Computed values

[HSE06 hybrid DFT] C6H5N3 in P21/m: calculated smallest direct gap = 3.92 eV
[r2SCAN meta-GGA] Pt3NiSi4 in P21/m, Li_i (remark: with one Ni atom pushed out of its site, with the framework broken): binding energy (BE) of one additional Li atom = -0.69 eV
[r2SCAN meta-GGA] TiB in Pnma, (1 0 1) surface: surface energy σ = 3.04 J/m^2
[r2SCAN+rVV10] In5SnSb3Te in P1: density ρ = 5.60 g cm⁻³, formation energy with respect to competing phases = 10 meV/atom, E_coh = 2.96 eV per atom
[G0W0 from r2SCAN (with r2SCAN's spin-orbit coupling added)] layered perovskite Nb2Sr2O7 in Cmc21: calculated Eg^dir (G0W0+SOC) = 4.79 eV, calculated Eg,dir − Eg (G0W0+SOC) = 0.22 eV
[r2SCAN+rVV10] YTlTe4 in P4/nbm: E_form = -0.82 eV per atom
[r2SCAN meta-GGA] ZnNa2Ge2S6 in Cc: E_form = -0.85 eV per atom
[r2SCAN+U] Ti4HfPb5O15 in Cm: shear modulus of elasticity = 46 GPa, Young modulus = 117 GPa
[r2SCAN meta-GGA] Cu2Rh3Sb in P-3m1: r²SCAN ΔE_ads(H) = -0.79 eV
[r2SCAN meta-GGA] Ba5Nb4O15 in P-3m1, (01-13) surface: Ead (intact H2, r2SCAN) = -0.13 eV
[r2SCAN meta-GGA] Ti2Ta2C3 in C2/m, (31-1) surface: surface energy σ = 2.16 J/m^2
[r2SCAN meta-GGA] SnGa2MgN4 in I-42m: density ρ = 5.58 g cm⁻³, formation energy with respect to competing phases = 43 meV/atom, E_coh = 4.24 eV per atom
[r2SCAN meta-GGA] Pd7La3Ge4 in C2/m: bulk modulus = 108 GPa
[r2SCAN+rVV10] α-Cu2BaSe2: cell volume per atom = 21.3 Å³ per atom [experiment: volume = 21.78 Å³/atom (diffraction)]
[r2SCAN meta-GGA] B2 TiCo in Pm-3m, (110) surface: workfunction = 4.17 eV
[r2SCAN+rVV10] CdCuAgSiTe4 in I-4: calculated band-gap energy = 0.63 eV